As1 Ca2 Cl1 in R-3m, rhombohedral, (0001) face
functional: r²SCAN+rVV10
γ_surf: 0.5 J m⁻²

anti-K2NiF4-type Ca4P2O
functional: HSE06+D3
cell volume per atom: 21 Å³/atom

monoclinic Ga2Se3
functional: optB86b-vdW
cell volume per atom: 25 Å³/atom
lab value: volume = 24.56 Å³/atom (diffraction)

Cu2 Te3 Zr1 in C2/m, monoclinic
functional: PBEsol
shear modulus of elasticity: 25 GPa
elastic modulus (E): 64 GPa

C1 Cl1 La2 N3 in Cmmm, orthorhombic
functional: HSE06
κ_lat (a axis, 300 K, HSE06 BTE): 1.78 W m-1 K-1
HSE06-BTE κl ∥ b at 300 K: 2.08 W m-1 K-1
lattice thermal conductivity along the c axis at 300 K (BTE, HSE06): 4.67 W m-1 K-1
Λ50 at 300 K (phonon BTE, HSE06): 8.6 nm
mean lattice contribution to the thermal conductivity at 300 K with all elements monoisotopic (Boltzmann equation, HSE06): 2.85 W m-1 K-1
relative contribution of four-phonon processes to the scattering of heat-carrying modes at 300 K, from the Boltzmann transport equation with HSE06: 19.3 %

B1 Fe1 Ni2 in Pnma, orthorhombic
functional: r²SCAN, for the best-conducting or the mean polarisation
remark: above a zero of ε1 at 6.13 eV that is too damped to count
lowest plasmon energy (best-conducting or mean polarization): 15.72 eV

Mg30 Mn1 O32 Zn1 in P4/mmm, tetragonal
functional: r²SCAN+U
shear modulus of elasticity: 129 GPa
elastic modulus (E): 309 GPa

Hf2 Sb3 Sn1 in P2_1/m, monoclinic
functional: r²SCAN+rVV10
computed electronic band gap: 0.0 eV

Cd1 O4 Ru1 in P2/c, monoclinic
functional: r²SCAN
shear modulus of elasticity: 32 GPa
elastic modulus (E): 88 GPa

Cu1 Gd2 Rb1 S4 in Cmcm, orthorhombic
functional: r²SCAN
computed electronic band gap: 1.2 eV

Bi1 H1 Hf1 in P-6m2, hexagonal
functional: optB86b-vdW
net magnetization: 0.0 μ_B/atom

Cd1 Cu2 Se4 Si1 in P-42m, tetragonal
functional: a fit to the RPA's screening (on r²SCAN's bands)
screening parameter μ: 1.23 Å⁻¹

2H-WTe2 in P6_3/mmc, hexagonal
functional: r²SCAN+rVV10
r2SCAN phonon thermal conductivity in the a direction at 300 K from Boltzmann transport theory: 26.06 W m-1 K-1
κ_lat,b (300 K, BTE, r2SCAN): 26.06 W m-1 K-1
lattice thermal conductivity κL in the c direction at 300 K from the phonon BTE with the r2SCAN functional: 2.33 W m-1 K-1
cutoff MFP giving half of the total lattice thermal conductivity at 300 K by the BTE with the r2SCAN meta-GGA: 120.2 nm
isotope-pure κph at T = 300 K, averaged over directions (BTE, r2SCAN): 18.67 W m-1 K-1
relative weight of four-phonon processes in the scattering of heat-conducting phonons at 300 K (r2SCAN Boltzmann transport): 3.7 %

Ge1 In3 Sr4 in Amm2, orthorhombic
functional: r²SCAN
density ρ: 4.64 g/cm³
energy relative to competing phases: 12 meV/atom
cohesive energy: 2.89 eV/atom
total DOS at the Fermi energy: 0.10 per eV per atom

O6 Ru1 Sr2 Ta1 in P2_1/c, monoclinic
functional: r²SCAN with the gap of HSE06, with independent particles
imaginary part of the film's refractive index at 365 nm: 0.01
thin-film refractive index (n) at λ = 365 nm: 2.10

P4 Ti1 W3 in Pm, monoclinic
functional: Eliashberg theory (on r²SCAN's linear response, with PBEsol's spin-orbit correction)
γ (r2SCAN, with SOC correction if any): 20.56 mJ/(mol K²)
superconducting transition temperature from anisotropic Eliashberg theory in r2SCAN, including any correction for spin-orbit coupling: 8.0 K
λe-ph: 1.06
superconducting critical temperature Tc from the isotropic Eliashberg equations: 7.2 K
r2SCAN pairing gap variation over the Fermi surface, with spin-orbit correction if any: 67 %
clean-limit λL (r2SCAN, SOC-corrected where applicable): 95 nm

Ca1 Ge3 Se4 in R3m, rhombohedral
functional: DD-r²SCANH with spin-orbit coupling
computed electronic band gap: 1.1 eV

Zr3N2 in R-3c, (10-10) surface
functional: r²SCAN+rVV10
γ_surf: 2.6 J m⁻²

Be1 S4 Zn3 in R3m, rhombohedral, temperature: 600, carriers: electrons, doping: 19
functional: r²SCAN
μe (AMSET, 600 K, second-best axis): 64 cm2/V·s
polar optical phonon (POP) fraction of intrinsic electron scattering at 600 K: 95 %
inverse electron lifetime due to polar phonons in the impurity-free crystal at 600 K: 98.4 per ps
AMSET-calculated mobility at 600 K for an electron concentration of 10¹⁹ cm⁻³: 44 cm2/V·s
electrical conductivity at an electron concentration of 10¹⁹ cm⁻³ and 600 K (AMSET): 70 S/cm
n-type PF_max at 600 K (AMSET, best axis): 11.5 μW/(cm K²)

N6 Th3 U1 in R-3, rhombohedral
functional: r²SCAN with the gap of HSE06, with independent particles
imaginary part of the film's refractive index at 248 nm: 1.12
thin-film refractive index (n) at λ = 248 nm: 3.08

Fe1 Ga5 Ir6 in Immm, orthorhombic
functional: r²SCAN
largest site-resolved magnetic moment: 3.37 Bohr magnetons
net magnetization: 0.32 T
spin polarization ratio at the Fermi energy (absolute value): 38 %
energy of the lowest non-ferromagnetic order relative to the ferromagnetic state: 20 meV per magnetic atom

As2 Be1 in I4_122, tetragonal, (110) face
functional: r²SCAN
γ_surf: 0.3 J m⁻²

In3 Sc10 Te3 in P-62m, hexagonal
functional: r²SCAN+rVV10
shear modulus of elasticity: 49 GPa
elastic modulus (E): 120 GPa

B1 Sc5 Se4 in I4/m, tetragonal
functional: r²SCAN+rVV10
shear modulus of elasticity: 60 GPa
elastic modulus (E): 147 GPa